Simulation summary

r²SCAN predicts that the (2 0 1) face of intermetallic U2Ru2Sn in P4/mbm, tetragonal has an electron work function of 3.39 eV.
r²SCAN+rVV10 predicts that the (0 6 1) face of PaMnSi2 (protactinium manganese silicide) in Cmcm, orthorhombic has an electron work function of 3.87 eV.
r²SCAN+rVV10 gives the (121) surface of La7Ru3 in Pnma an electron work function of 2.72 eV.
RPBE predicts that the (0 1 0) face of intermetallic NbPd6Au5 in Cmmm, orthorhombic has an electron work function of 4.75 eV.
r²SCAN predicts that the (2 1 1) face of Th2Ir6B (thorium iridium boride) in Fm-3m, cubic has an electron work function of 4.11 eV.
r²SCAN predicts that the (001) surface of Fe5Al6 in I4/mmm has an electron work function of 3.45 eV.
r²SCAN predicts that the (0 1 2) face of WCoSi (tungsten cobalt silicide) in Pnma, orthorhombic has an electron work function of 4.60 eV.
r²SCAN+rVV10 predicts that the (0 2 1) face of intermetallic Ca2LaIr in Pnma, orthorhombic has an electron work function of 2.73 eV.
r²SCAN+rVV10 predicts that the (1 1 2) face of gamma-trititanium pentaoxide in C2/c, monoclinic has an electron work function of 4.12 eV.
r²SCAN predicts that the (10-10) face of intermetallic HoMgNi in P-62m, hexagonal (spin-restricted) has an electron work function of 3.13 eV.
r²SCAN predicts that the (1 1 -1) face of intermetallic Ir4Al13 in C2/m, monoclinic has an electron work function of 4.20 eV.
r²SCAN+rVV10 predicts that the (1 1 -3) face of intermetallic Pb5Bi4 in C2/m, monoclinic has an electron work function of 3.93 eV.
PBEsol predicts that the (10-10) surface of V2InN in P63/mmc has an electron work function of 3.95 eV.
r²SCAN+rVV10 gives the (0 1 0) face of gadolinium tritelluride in Cmcm, orthorhombic an electron work function of 5.00 eV.
r²SCAN predicts that the (105) surface of Hf4Ru5In in P4/mmm has an electron work function of 4.42 eV.
As measured, Tl (P63/mmc) has a work function of 3.84 eV (compiled value for the polycrystalline element). r²SCAN+rVV10 predicts that the (0001) face of thallium metal in P63/mmc, hexagonal has an electron work function of 3.74 eV.
r²SCAN gives the (1 0 1) face of GdPd2Si2 (gadolinium palladium silicide) in I4/mmm, tetragonal an electron work function of 3.00 eV.
PBEsol predicts that the (11-20) face of intermetallic DyPt2In in P63/mmc, hexagonal has an electron work function of 4.07 eV.
r²SCAN+D4 predicts that the (0001) face of Bi2SbTe3 in P-3m1, trigonal has an electron work function of 4.46 eV.
r²SCAN predicts that the (001) surface of Hf2SiAs3 in P-4m2 has an electron work function of 5.38 eV.
r²SCAN gives the (0 1 1) face of intermetallic ScNiCu in Cmcm, orthorhombic (spin-restricted) an electron work function of 3.65 eV.
r²SCAN predicts that the (010) surface of Hf5TiN5 in C2/m has an electron work function of 2.87 eV.
r²SCAN+rVV10 gives the (001) surface of Ca2FeRuSi2 in P-4m2 an electron work function of 2.42 eV.
r²SCAN predicts that the (103) surface of TiTaCu in P4/nmm has an electron work function of 4.44 eV.
r²SCAN gives the (114) surface of MnCo5Ga2 in I4/mmm an electron work function of 4.80 eV.
r²SCAN predicts that the (1 3 0) face of Zr3BiO (zirconium bismuth oxide) in Cmcm, orthorhombic has an electron work function of 3.59 eV.
r²SCAN predicts that the (001) surface of Ta4GeB in P4/nbm has an electron work function of 4.63 eV.
r²SCAN predicts that the (011) surface of Pd6P in P21/c has an electron work function of 4.98 eV.
r²SCAN predicts that the (102) surface of TaGe2 in Pnma has an electron work function of 4.54 eV.
r²SCAN+rVV10 gives the (1 3 1) face of thorium digermanide in Cmmm, orthorhombic an electron work function of 3.72 eV.
r²SCAN predicts that the (1 1 4) face of Ca2Pt7AlP3 (calcium platinum aluminum phosphide) in I-4m2, tetragonal has an electron work function of 4.60 eV.
r²SCAN gives the (10-14) face of intermetallic Fe6Ga in R-3m, rhombohedral an electron work function of 4.11 eV.